AlNb4Mo5 (space group P4/mmm, #123)
functional: HSE06
average DOS within approximately ±0.2 eV of the Fermi level: 0.468 states/eV per atom

tetragonal Fe2B (space group I4/mcm, #140)
functional: vdW-DF-cx
average DOS within approximately ±0.2 eV of the Fermi level: 0.784 states/eV per atom
spin polarisation in the vicinity of the Fermi level: -20.49 %
maximum spin magnetic moment on a single atom: 1.909 μB
expt.: ordered moment 1.9 μB (tetragonal CuAl2-type, for Fe)

MgY2 (space group I4/mmm, #139)
functional: mTASK
average DOS within approximately ±0.2 eV of the Fermi level: 0.808 states/eV per atom
Fermi velocity averaged over the Fermi surface: 3.052 10⁵ m/s

YP (space group Fm-3m, #225)
functional: MS-B86bl
average DOS within approximately ±0.2 eV of the Fermi level: 0.081 states/eV per atom

Ca2Rh3Zn (space group R-3m, #166), uniaxially strained by +2% along [0001]
functional: SOGGA
average DOS within approximately ±0.2 eV of the Fermi level: 0.975 states/eV per atom
ΔE vs. the undeformed cell: 3.488 meV per atom
σ_uniaxial (tensile > 0): 3.209 GPa

FeB2 (space group R-3m, #166)
functional: SCAN
average DOS within approximately ±0.2 eV of the Fermi level: 0.555 states/eV per atom

Ir2AgZn5 (space group I4/mmm, #139), uniaxially strained by -1% along [100]
functional: MS0
average DOS within approximately ±0.2 eV of the Fermi level: 0.357 states/eV per atom

Fe2Co2Ni5 (space group C2/m, #12)
functional: r2SCAN
average DOS within approximately ±0.2 eV of the Fermi level: 0.823 states/eV per atom
spin polarisation in the vicinity of the Fermi level: -67.17 %
maximum spin magnetic moment on a single atom: 2.944 μB

Rh5Ge (space group C2/m, #12)
functional: vdW-DF3-opt2
average DOS within approximately ±0.2 eV of the Fermi level: 1.186 states/eV per atom

TiZr2Cu (space group P4mm, #99), using the TiMo2Cu cell parameters
functional: PBEsol+SOC
average DOS within approximately ±0.2 eV of the Fermi level: 1.123 states/eV per atom
Fermi velocity averaged over the Fermi surface: 3.012 10⁵ m/s

Cu6SiGe (space group Pmm2, #25), -3% strain along [100], no Poisson relaxation
functional: optB88-vdW
average DOS within approximately ±0.2 eV of the Fermi level: 0.262 states/eV per atom

Ti2RuNi2Pt5 (space group P4/mmm, #123)
functional: r2SCAN+rVV10
average DOS within approximately ±0.2 eV of the Fermi level: 0.918 states/eV per atom
spin polarisation in the vicinity of the Fermi level: -34.23 %
maximum spin magnetic moment on a single atom: 0.781 μB

Mn2Co4AlSi (space group R-3m, #166)
functional: HSE06
average DOS within approximately ±0.2 eV of the Fermi level: 0.447 states/eV per atom
spin polarisation in the vicinity of the Fermi level: -40.54 %
maximum spin magnetic moment on a single atom: 3.696 μB

NbSi3C4 (space group Amm2, #38), external pressure of 6 GPa
functional: HSE06
average DOS within approximately ±0.2 eV of the Fermi level: 0.198 states/eV per atom

TaRu (space group P4/mmm), +0.5% biaxial strain in the (100) plane
functional: TPSS
average DOS within approximately ±0.2 eV of the Fermi level: 1.006 states/eV per atom
Fermi velocity averaged over the Fermi surface: 4.854 10⁵ m/s
ΔE vs. the undeformed cell: 0.806 meV per atom
⟨σ∥⟩ (tension positive): 1.905 GPa

Fe3Ni (space group Cmmm, #65)
functional: OFR2
average DOS within approximately ±0.2 eV of the Fermi level: 0.972 states/eV per atom
Fermi velocity averaged over the Fermi surface: 3.017 10⁵ m/s
spin polarisation in the vicinity of the Fermi level: -19.39 %
maximum spin magnetic moment on a single atom: 2.485 μB

HfNi2Al5 (space group I4/mmm, #139), (001)-plane biaxial strain: -1.5%
functional: LDA (VWN)
average DOS within approximately ±0.2 eV of the Fermi level: 0.283 states/eV per atom

ZrNi2In5 (space group I4/mmm)
functional: LDA
average DOS within approximately ±0.2 eV of the Fermi level: 0.371 states/eV per atom

PtTaF6 (space group C2/m, #12), (100)-plane biaxial strain: -3.6%
functional: r2SCAN+rVV10
average DOS within approximately ±0.2 eV of the Fermi level: 0.492 states/eV per atom

HfWNbC3 (space group P3m1, #156), using the TiWNbC3 cell parameters
functional: HSE12s
average DOS within approximately ±0.2 eV of the Fermi level: 0.258 states/eV per atom

Nb5Pb (space group Cmmm, #65), (010) plane strained biaxially by +1%, remaining dimensions unchanged
functional: r2SCAN
average DOS within approximately ±0.2 eV of the Fermi level: 0.799 states/eV per atom
ΔE vs. the undeformed cell: 4.240 meV per atom
⟨σ∥⟩ (tension positive): 3.457 GPa

PtPdGe2 (space group Pmn21, #31), (001)-plane biaxial strain: -0.75%
functional: LAK
average DOS within approximately ±0.2 eV of the Fermi level: 0.246 states/eV per atom

MnFe3P4 (space group Pmm2, #25)
functional: HSE06
average DOS within approximately ±0.2 eV of the Fermi level: 0.372 states/eV per atom

Hf2CoNi3Si4 (space group Cm, #8), sheared by +1.5% between the [001] and [010] axes
functional: r2SCAN
average DOS within approximately ±0.2 eV of the Fermi level: 0.637 states/eV per atom
ΔE vs. the undeformed cell: 0.734 meV per atom
shear component of the stress tensor: 1.196 GPa